C22H14N2O2S (C2/c): calculated and measured properties

Volume
- lab: 10.67 Å³/atom (293 K, diffraction)
- calculated, r2SCAN+D3(BJ): 10.25 Å³/atom
- calculated, r2SCAN+D4: 10.33 Å³/atom
- calculated, rVV10: 10.3 Å³/atom